{"compound": "CuAl", "space_group": "P213", "system": "(100) facet", "method": "GGA-PBEsol", "E_surf [J m⁻²]": 1.13}
{"compound": "AlSi4C4N", "space_group": "R3m", "method": "r2SCAN meta-GGA", "magnetization M [μB/atom]": 0.00}
{"compound": "Ti3MoC4", "space_group": "R-3m", "method": "r2SCAN meta-GGA", "rigidity modulus [GPa]": 209, "Young's modulus E [GPa]": 504}
{"compound": "Nb4B", "space_group": "Pmmn", "method": "r2SCAN meta-GGA", "formation energy [eV per atom]": -0.33}
{"compound": "RhOSe", "space_group": "P21/c", "method": "r2SCAN+rVV10", "V/N [Å^3/atom]": 14.2}
{"compound": "GeSbSe4", "space_group": "C2/c", "method": "r2SCAN+rVV10", "theoretical density [g/cm3]": 4.87, "energy relative to the most stable decomposition products [meV atom⁻¹]": 15, "cohesive energy [eV per atom]": 3.20}
{"compound": "HfSbSiSe6", "space_group": "C2/m", "method": "r2SCAN+rVV10", "calculated direct band gap [eV]": 0.42}
{"compound": "PdGeO4", "space_group": "I41md", "system": "(310) facet", "method": "r2SCAN meta-GGA", "remark": "may be polar", "E_surf [J m⁻²]": 1.48}
{"compound": "LiScCo2Pd2Sn2", "space_group": "P4mm", "method": "r2SCAN meta-GGA", "formation energy [eV per atom]": -0.46}
{"compound": "AlSnO2", "space_group": "P1", "method": "r2SCAN+rVV10", "V/N [Å^3/atom]": 13.7}
{"compound": "K2ZnSn", "space_group": "Cmcm", "method": "r2SCAN meta-GGA", "V/N [Å^3/atom]": 35.5}
{"compound": "Li6MnO4", "space_group": "P-42m", "method": "r2SCAN+U", "V/N [Å^3/atom]": 9.2}
{"compound": "La6MnTe2", "space_group": "P-62m", "method": "r2SCAN meta-GGA", "maximum on-site magnetic moment [μB]": 4.04, "J_s [T]": 0.01, "abs((N_↑ − N_↓)/(N_↑ + N_↓)) at E_F [%]": 2, "min(E_non-FM) − E_FM [meV per magnetic atom]": 15}
{"compound": "β-ZrSi", "method": "r2SCAN meta-GGA", "V/N [Å^3/atom]": 17.6, "experimental value": "volume 17.49 Å³/atom (diffraction)"}
{"compound": "Al4As2Se3", "space_group": "Cc", "method": "r2SCAN meta-GGA", "theoretical density [g/cm3]": 3.76, "energy relative to the most stable decomposition products [meV atom⁻¹]": 2, "cohesive energy [eV per atom]": 3.91}
{"compound": "BaLa3O3", "space_group": "P4/nmm", "method": "r2SCAN meta-GGA", "V/N [Å^3/atom]": 24.4}
{"compound": "Sr4Ga6O9Cl8", "space_group": "R-3", "method": "r2SCANh", "V/N [Å^3/atom]": 17.8}
{"compound": "HfInBiSe", "space_group": "P1", "method": "r2SCAN+rVV10", "theoretical density [g/cm3]": 9.55, "energy relative to the most stable decomposition products [meV atom⁻¹]": 53, "cohesive energy [eV per atom]": 4.30, "D(E_F) [per eV per atom]": 0.20}
{"compound": "Sc4Ti2CO3N2", "space_group": "P-3m1", "method": "r2SCAN meta-GGA", "V/N [Å^3/atom]": 10.7}
{"compound": "BiOF", "space_group": "Pbcm", "method": "r2SCAN meta-GGA", "magnetization M [μB/atom]": 0.00}
{"compound": "Ti4Co6Rh2In3Ga", "space_group": "R-3m", "method": "r2SCAN meta-GGA", "magnetization M [μB/atom]": 0.00}
{"compound": "BaCl2", "space_group": "I41/amd", "method": "a fit to the RPA's screening (on r2SCAN's bands)", "inverse screening length [Å⁻¹]": 1.16}
{"compound": "ZrFe2Ge2", "space_group": "I4/mmm", "system": "double counting: fixed, bands: r2scan, kelvin: 600", "method": "r2SCAN+DMFT at 600 K with a fixed double counting, paramagnetic", "DMFT gap in the paramagnetic phase [eV]": 0.0, "largest dynamically screened local magnetic moment along a single axis in the paramagnetic phase (DMFT) [μB]": 1.54}
{"compound": "CoIrO3", "space_group": "Pmn21", "method": "r2SCAN+U", "formation energy [eV per atom]": -1.11}
{"compound": "Ba2AsN3", "space_group": "Cmcm", "system": "(011) facet", "method": "r2SCAN meta-GGA", "remark": "may be polar", "E_surf [J m⁻²]": 0.71}
{"compound": "Ga25Al12B36", "space_group": "P-1", "system": "non-spin-polarized", "method": "r2SCAN meta-GGA", "theoretical density [g/cm3]": 4.43, "cohesive energy [eV per atom]": 4.56, "D(E_F) [per eV per atom]": 0.184}
{"compound": "ZrTaCo2", "space_group": "Cmcm", "method": "GGA-PBEsol", "bulk elastic modulus [GPa]": 191}
{"compound": "Ti2MoN4", "space_group": "Cmmm", "method": "r2SCAN meta-GGA", "theoretical density [g/cm3]": 5.56, "cohesive energy [eV per atom]": 6.02, "D(E_F) [per eV per atom]": 0.38}
{"compound": "CuCoO(AsO4)", "space_group": "Pnnm", "method": "r2SCAN+U+rVV10", "magnetization M [μB/atom]": 0.00}
{"compound": "Li4NbO5", "space_group": "P1", "method": "HSE06 hybrid DFT", "calculated direct band gap [eV]": 4.48}
{"compound": "Sn5Te4", "space_group": "P-3m1", "method": "r2SCAN+rVV10", "theoretical density [g/cm3]": 6.52, "energy relative to the most stable decomposition products [meV atom⁻¹]": 20, "cohesive energy [eV per atom]": 3.27, "D(E_F) [per eV per atom]": 0.07}
{"compound": "Mg6CoRu3", "space_group": "R32", "system": "double counting: fixed, bands: pbesol, kelvin: 600", "method": "PBEsol+DMFT at 600 K with a fixed double counting, paramagnetic", "DMFT gap in the paramagnetic phase [eV]": 0.0, "DMFT mass enhancement": 1.40, "DMFT Sommerfeld coefficient C_el/T per formula unit [mJ/(mol K²)]": 32.9, "largest dynamically screened local magnetic moment along a single axis in the paramagnetic phase (DMFT) [μB]": 0.50, "maximum DMFT instantaneous local moment √⟨m_z²⟩ [μB]": 1.49}